DFT results

Task: estimate the MACE-MPA-0 (machine-learned potential) result for KAgO (I4/mmm).
Answer: volume 23.5 Å³/atom
Experimentally, KAgO (I4/mmm) has a volume of 22.40 Å³/atom (diffraction).

Q: What does SevenNet-0 (machine-learned potential) give for V2WTi (Fm-3m)?
A: The volume is 14.8 Å³/atom.